We ran hybrid DFT (HSE06) on Pt2Ag3 [R-3m] and found that its computed electronic band gap is 0.00 eV.
When trigonal Pb₅SiSn₂ [#156] is calculated with HSEsol, the computed electronic band gap is 0.00 eV.
When tetragonal ordered Mg₀.₆₂₅Cd₀.₁₂₅Zn₀.₂₅O [#123] (at p = 5 GPa) is calculated with r2SCAN+D3(BJ), the computed electronic band gap is 1.60 eV.
We ran hybrid DFT (HSE06) on SrCu2SiSSe3 [P1] and found that its computed electronic band gap is 2.20 eV.
We ran DD-r2SCANH on tetragonal HI₂K [#140] (under biaxial strain of -1.5% in the (001) plane) and found that its computed electronic band gap is 5.89 eV.
When LiCl2 [P-1] is calculated with PBEsol+D3, the computed electronic band gap is 2.52 eV.
When orthorhombic BiPSiZn [#24] is calculated with ωB97X, the computed electronic band gap is 4.48 eV.
When Fr2CuAgO4 [Amm2] (+3% uniaxial strain along [100], other dimensions held) is calculated with hybrid DFT (HSE06), the computed electronic band gap is 2.73 eV.
When tetragonal Se₂TeZn₃ [#119] is calculated with HSE06@PBE, the computed electronic band gap is 1.99 eV.
We ran DFT (r2SCAN) on rhombohedral CN₃Zr₄ [#166] (under +1.5% shear between [0001] and [11̄00]) and found that its computed electronic band gap is 0.00 eV.
We ran hybrid DFT (HSE06) on trigonal CrF₆GeIn [#143] (in the InSnCrF₆ lattice) and found that its computed electronic band gap is 3.29 eV.
We ran HSEsol on rhombohedral Ge₂La₃SiZn₃ [#155] and found that its computed electronic band gap is 0.00 eV.
When trigonal GeS₂ [#152] (under biaxial strain of -1.5% in the (0001) plane) is calculated with mBJ, the computed electronic band gap is 2.83 eV. Experiment gives unstrained GeS2 (amorphous, glass) an optical gap of 3.2 eV (approximate).
When tetragonal SnTa [#139] (in the VSn lattice) is calculated with HISS, the computed electronic band gap is 0.00 eV.
When tetragonal AlLi₂Se₄Tl [#82] (under biaxial strain of -3% in the (001) plane) is calculated with hybrid DFT (HSE06), the computed electronic band gap is 2.30 eV.
We ran M06-SX on Be3ZnS3Se [P3m1] and found that its computed electronic band gap is 4.27 eV.
When Ba4SiGeO8 [Pmn21] is calculated with PBE0-1/3, the computed electronic band gap is 7.68 eV.
When orthorhombic O₂Se [#26] (under uniaxial strain of +2% in the [010] direction) is calculated with DD-r2SCANH, the computed electronic band gap is 6.40 eV.
When monoclinic C₂Sc₃ [#12] is calculated with rVV10, the computed electronic band gap is 0.00 eV.
When monoclinic Al₄N₃P [#8] is calculated with DFT (LDA), the computed electronic band gap is 0.39 eV.
We ran rev-vdW-DF2 on tetragonal AuCu₂Pd₅ [#139] and found that its computed electronic band gap is 0.00 eV.
When Ba2MgMoO6 [Fm-3m] is calculated with hybrid DFT (HSE06), the computed electronic band gap is 3.57 eV. Experimentally, it has a band gap of 2.7 eV (powder, diffuse reflectance).
When tetragonal CuPt₂Ti [#139] is calculated with DFT-PBEsol, the computed electronic band gap is 0.00 eV.
When Al4P2AsSb [I-4] is calculated with GW (G0W0@HSE06), the computed electronic band gap is 2.08 eV.
When 3R-S₂W (under +2.25% shear between [112̄0] and [0001]) is calculated with r2SCAN+D3(BJ), the computed electronic band gap is 1.15 eV. Measurements on unstrained S2W (3R, R3m) find an optical gap of 2.07 eV.
When cubic AlNb [#227] (in the WAl lattice) is calculated with MS2, the computed electronic band gap is 0.00 eV.
We ran DFT (r2SCAN) on orthorhombic BiNaO₆Zr₂ [#44] and found that its computed electronic band gap is 3.51 eV.
When orthorhombic B₂Fe [#62] (at p = 10 GPa) is calculated with hybrid DFT (HSE06), the computed electronic band gap is 1.22 eV.
We ran hybrid DFT (HSE06) on rhombohedral C₂O₆RbSc [#148] and found that its computed electronic band gap is 5.55 eV.
When BVO4 [I41/amd] (on the lattice of BTaO4) is calculated with DSH, the computed electronic band gap is 2.15 eV.
We ran hybrid DFT (HSE06) on hexagonal IrNbZn [#187] and found that its computed electronic band gap is 0.00 eV.
We ran DFT (r2SCAN) on orthorhombic Hf₆In₃Nb₂W [#65] and found that its computed electronic band gap is 0.00 eV.